## Mg4Rh (No. 55)
DFT-r2SCAN results
colour CIELAB (L*): 82
colour CIELAB (a*): 0.00
colour CIELAB (b*): 3
colour CIELAB (C*): 3

## Sr3Al5 (P63/mmc)
DFT-r2SCAN results
width of hyperbolic range: 0.00 eV
mean interband ε2 from 800 to 2500 nm: 31

## Au6ZnGa2 (No. 12)
DFT-r2SCAN results
absorption of a small sphere in water (400 to 700 nm): 17 μm²/μm³
absorption of a small sphere in water (700 to 1350 nm): 2.3 μm²/μm³

## MoTe2O7 (No. 14)
DFT-r2SCAN results
elastic constant (C46): 2.3 GPa

## cubic double perovskite Sr2MnWO6 (Fm-3m)
r²SCAN+U results
Neel temperature: 14 K
mean field temperature: 25 K
Curie Weiss temperature: -81 K
magnon bandwidth: 5.5 meV
fastest magnon speed: 3.9 km/s
slowest magnon speed: 1.7 km/s
lab value: Néel temperature = 10 K (cubic, (NH4)3FeF6 type); Sr2MnWO6 (P21/c): Curie-Weiss temperature = -71 K

## CoAsO2Cl (No. 11)
r²SCAN+U results
mean spins with what they induce (Co): 3 μB

## RbKIn2Pb2 (No. 99)
DFT-r2SCAN results
interband ε2 (0.5 eV): 6.0
interband ε2 (0.75 eV): 5.6
interband ε2 (1 eV): 8.9
interband ε2 (1.25 eV): 18
interband ε2 (1.5 eV): 14
interband ε2 (2 eV): 11

## Ge3As4 (No. 215)
DFT-r2SCAN results
distance to the next valence band: 0.00 eV

## Ag2AlCl6 (No. 15)
r²SCAN+rVV10 results
electrons per atom (filled shells, Ag 4d): 9.7
band centre from the Fermi level (filled shells, Ag 4d): -2.71 eV
electrons per atom (filled shells, Al 3p): 1.4
electrons per atom (filled shells, Cl 3p): 5.5
band centre from the Fermi level (filled shells, Cl 3p): -2.67 eV

## YbCo4P12 (Im-3)
DFT-r2SCAN results
magnetisation: 0.045 T
spin polarisation at Fermi level: 18 %

## Cs2KNaTe2 (Ibam)
r²SCAN+rVV10 results
volume: 42.9 Å³/atom

## Ni4FeS4 (I-42m)
DFT-r2SCAN results
site moments (Fe): 2.54 μB
site moments (S): -0.06 μB